Calculated properties

crystal	space group	system	method	remark	result	lab value
Hf3O2Sn3	P-62m, #189	-	MACE-MPA-0 (machine-learned potential)	-	elastic Debye temperature 273.8 K	-
Al2As6Ga3In	Pm, #6	-	PET-OMat-S (machine-learned potential)	-	formation energy -0.35 eV per atom	-
CuPt-ordered Ga2PAs	R3m	(11-20) surface, 3.9 Å film	LDA	doubtful: it includes the strain energy of another functional's geometry	surface energy 0.74 J/m²	-
B2 AgSc	Pm-3m	(110) surface, 12.0 Å film	WC	-	density of states within about 0.2 eV of the Fermi level 0.932 states/eV per atom	-
ordered Cd0.5Zn0.5Se(11-20) surface	R3m, #160	4.1 Å thick layer	revPBE	doubtful: it includes the strain energy of another functional's geometry	surface energy 0.17 J/m²	-
LaMn2Si2	I4/mmm	(101) surface, 7.4 Å film	LDA	-	density of states within about 0.2 eV of the Fermi level 0.823 states/eV per atom; spin polarisation near the Fermi level -5.23 %; largest spin moment on one atom 3.029 μB	-
MgHg2Te3	I-4m2	(100) surface, 9.2 Å film	HSE06@PBE	-	electron affinity 3.94 eV	-
zinc-blende GaP	F-43m	neutral Ga interstitial, 32-atom cell, P-rich	PBE+D3(BJ)	doubtful: it includes the strain energy of another functional's geometry	formation energy 4.31 eV	-
IrCoCuAl3	P4mm	Ga substituting for Al (next to 4 Cu and 4 Ir), 1 in 12	MACE-MPA-0 (machine-learned potential)	-	substitution energy 0.83 eV	-
Al4Ga2S3Se9Tl6	Cm, #8	-	PBE+D3(BJ)	-	calculated band gap 0.39 eV	-
ordered In0.5Ga0.5Sb	P1, #1	Sb-site Se (SeSb) (next to 2 Ga and 2 In), sublattice concentration 1/18	GGA-PBEsol	-	calculated gap between filled and empty levels 0.000 eV	-
monoclinic silver carbonate	-	neutral O vacancy (VO) (3-fold site), 36-atom cell, chemical potentials of the pure elements	GGA-PBEsol	-	formation energy 3.79 eV	-
24R-silicon carbide	-	C-site N (NC) (site 5 of 8), doped with 4.17% nitrogen	GGA-PBEsol	doubtful	net spin moment of the cell 0.249 μB; largest spin moment on one atom 0.009 μB	-
Ga2AlN3	P3m1	(11-20) surface, 9.5 Å film	r2SCAN+rVV10	-	electron affinity 3.85 eV	-
ordered RuGe0.5Si0.5	P4/mmm, #123	Ge-site Cu (CuGe), sublattice concentration 1/8	r²SCAN	-	density of states within about 0.4 eV of the Fermi level 0.241 states/eV per atom	-
Ge2IrNiPd2(001) surface	P-4m2, #115	19.1 Å thick layer	GGA-PBEsol	-	work function 4.79 eV	-
Ba2NbS6Ti(10-10) surface	P-3m1, #164	11.7 Å thick layer	WC	-	density of states within about 0.2 eV of the Fermi level 0.106 states/eV per atom	-
ordered Sn0.25Ge0.125Si0.625	P-42m, #111	-	HSE06@PBE	-	calculated widest gap near the Fermi level 0.698 eV; calculated gap between filled and empty levels 0.698 eV	-
W4Re	C2/m	-	PET-MAD-S 1.6 (machine-learned potential)	-	formation energy 0.02 eV per atom	-
Sn2V(010) surface	Fddd, #70	7.1 Å thick layer	GGA-PBEsol	-	surface energy 1.16 J/m²	-
As2GaIn2N	Imm2, #44	-	r²SCAN	-	density of states within about 0.2 eV of the Fermi level 0.080 states/eV per atom	-
yttrium niobate (YNbO4)	P21/c, #14	-	GGA-PBE	-	calculated band gap 2.04 eV	YNbO4 (monoclinic fergusonite, C2/c): band gap = 4.55 eV (powder, UV-vis diffuse reflectance)
S2SeTeZn4	Cm, #8	-	GGA-PBE	-	hole mass (harmonic mean over directions) 0.270 m_e	-
Ga2Al2Sb3As	Cm	-	PW91	doubtful: it includes the strain energy of another functional's geometry	energy of mixing from GaAlSb2 and GaAlAs2 in the Cm structure 19.86 meV/atom	-
ordered Sb2Se1.5S1.5	-	2D slab	GGA-PBE	-	electron effective mass 0.29 electron masses	-
Pt3Al	Pm-3m	-	PBE+rVV10L	-	density of states within about 0.4 eV of the Fermi level 0.608 states/eV per atom	-
2H-molybdenum ditelluride	-	2D slab, 3 monolayers	rev-vdW-DF2	-	mean distance to the nearest neighbour 2.738 Å; height between the outermost atoms 17.75 Å; mean spacing of the layers 7.060 Å	-
orthorhombic palladium monosilicide(010) surface	-	13.8 Å thick layer	GGA-PBE	-	density of states within about 0.2 eV of the Fermi level 0.343 states/eV per atom	-
CdZnS2	P3m1	(11-20) surface, 3.9 Å film	PBE0@PBE	-	ionization energy 7.40 eV	-
platinum(II) sulfide (PtS)	P42/mmc, #131	-	revTPSS	-	calculated band gap 0.54 eV	band gap = 0.64 eV (thermal gap)
AsBrCr	P3m1, #156	Br-site Se (SeBr), sublattice concentration 1/9	MACE-MPA-0 (machine-learned potential)	doubtful: it includes the strain energy of another functional's geometry	substitution energy 0.77 eV	-
MoO5W(010) surface	Amm2, #38	3.7 Å thick layer	r²SCAN	-	density of states within about 0.2 eV of the Fermi level 0.342 states/eV per atom	-